Ti3Mo4 (space group R3m) was studied in r2SCAN, where its mean density of states in a window of roughly ±0.2 eV centred on EF equals 0.952 states/eV per atom. CaY3Au4Li4 (space group Cm) was studied in r2SCAN+SOC, where its volume per atom equals 20.6 Å^3/atom. Within LDA, W3MoRu2 (space group Cmmm) is found to have a mean density of states in a window of roughly ±0.2 eV centred on EF of 0.817 states/eV per atom. MgBeGe2P4 (space group I-4) (using the MgBeSi2P4 cell parameters) was studied in MS1, where its theoretical minimum direct band gap equals 1.669 eV. ScIrGa2 (space group Cmcm) (at 3 GPa) was studied in PBEsol, where its mean density of states in a window of roughly ±0.2 eV centred on EF equals 0.588 states/eV per atom. Within BEEF-vdW, YCuPdIn (space group F-43m) (remark: without LO-TO splitting) is found to have a top zone-centre optical mode of 169 cm^-1. When unstrained SiO2 (P42/mnm) is measured, the optical gap is 8.75 eV (single crystal, 290 K, optical absorption threshold). Within vdW-DF-cx, SiO2 (space group Ibam) (ε_[100] = -3.6%, uniaxial) is found to have a theoretical minimum direct band gap of 6.105 eV. SrMgZnAgSi2 (space group Cm) was studied in PET-MAD-S 1.6 (machine-learned potential), where its volume per atom equals 20.6 Å^3/atom. Ca2HfZrSb2P2 (space group P2/m) was studied in MS-PBEl, where its volume per atom equals 25.0 Å^3/atom. Within r2SCAN+SOC, Fe2InB2 (space group Cmmm) (remark: not the ground state) is found to have a net magnetization of 0.59 μB/atom. Al2In2NP2As (space group Pm) was studied in SOGGA11, where its formation enthalpy equals -0.42 eV per atom. Within PET-OMat-S (machine-learned potential), Ti2TaNi (space group P4/mmm) is found to have an elastic stiffness c44 of 77.61 GPa, a νH of 0.347, a longitudinal wave velocity of the polycrystalline aggregate of 4.948 km/s, a shear sound speed (polycrystalline) of 2.392 km/s and a Debye temperature from elastic constants of 320.1 K. CaGa2SiN4 (space group I-42m) was studied in SevenNet-0 (machine-learned potential), where its volume per atom equals 12.1 Å^3/atom. Within DSH, RbK2Ag3Sb2 (space group R-3m) is found to have a theoretical energy gap of 2.01 eV. Within r2SCAN+SOC, Pd2In (space group P-1) is found to have a mean density of states in a window of roughly ±0.4 eV centred on EF of 0.311 states/eV per atom. Ge3Ga3Sb3SeS2 (space group P31m) (+2% axial strain along [11-20] at fixed cross-section) was studied in HISS, where its theoretical minimum direct band gap equals 1.049 eV. Within PET-OMat-S (machine-learned potential), ordered ScTe0.5Se0.5 (space group R-3m) (remark: without LO-TO splitting) is found to have a top zone-centre optical mode of 238 cm^-1. Within r2SCAN, Li7AgO4 (space group P-43m) (remark: doubtful: the cell and its end members may not have kept one structure) is found to have a ΔH_mix relative to Li2O (Fm-3m) and Ag2O (Fm-3m) of 93.88 meV atom⁻¹. K2AgRhH6 (space group P-3m1) was studied in r2SCAN, where its volume per atom equals 15.0 Å^3/atom. Within r2SCAN, Sr4ZrPb3O12 (space group P-1) is found to have a static εr of 23.0. TlHfS2Cl (space group P21/m) (+3% uniaxial strain along [010]) was studied in r2SCAN, where its first-shell S bond distance (max.) equals 2.629 Å and its mean lateral strain ε_lat equals -0.785 %. BaTa2Se6 (space group P-31m) was studied in HSE12s, where its CBM effective mass equals 0.70 m_0. InGaAl2N4 (space group R3m) (-3.6% biaxial strain in the (0001) plane) was studied in r2SCAN, where its strain energy equals 43.16 meV atom⁻¹ and its average in-plane stress (σxx + σyy)/2 (tensile > 0) equals -16.80 GPa. Within HSE06, CsRb2Ir3Se6 (space group Cm) (on the lattice of CsRb2Ir3S6) is found to have a lowest optical phonon frequency at Γ (imaginary shown as negative) of 74.08 cm^-1. SrNiZnAl2 (space group I4mm) was studied in r2SCAN, where its volume per atom equals 19.2 Å^3/atom. ordered W0.5Mo0.5 (space group Cmmm) (using the TaMo cell parameters) was studied in r2SCAN, where its mean density of states in a window of roughly ±0.2 eV centred on EF equals 0.488 states/eV per atom and its Fermi-surface average of vF equals 7.677 10⁵ m/s. MnCo2Pd (space group P4mm) was studied in vdW-DF-cx, where its mean density of states in a window of roughly ±0.2 eV centred on EF equals 0.804 states/eV per atom, its Fermi-surface average of vF equals 2.895 10⁵ m/s, its spin polarisation in the vicinity of the Fermi level equals -34.17 % and its largest local spin magnetic moment μ_spin equals 3.377 Bohr magnetons. CsTlSiCl5Br (space group Imm2) was studied in PBEsol (remark: without LO-TO splitting), where its top zone-centre optical mode equals 414 cm^-1. Ca3GeO5 (space group P-43m) was studied in BLYP, where its hole eff. mass (directional harmonic avg.) equals 2.197 m_0, its modulus of rigidity (Hill average) equals 23.21 GPa, its E_Hill equals 64.16 GPa, its elastic stiffness c11 equals 112.3 GPa and its elastic stiffness c12 equals 79.66 GPa. Within rVV10, PtPdTe3S (space group P3m1) is found to have a formation enthalpy of -0.31 eV per atom. As measured, CuAlSe2 (I-42d) has a volume of 21.54 Å³/atom (diffraction). Within MACE-MPA-0 (machine-learned potential), CuAlSe2 (space group P42/m) is found to have a volume per atom of 27.0 Å^3/atom. NbIr2 (space group I4/mmm) was studied in MS2 (remark: doubtful: it includes the strain energy of another functional's geometry), where its formation enthalpy equals -0.14 eV per atom.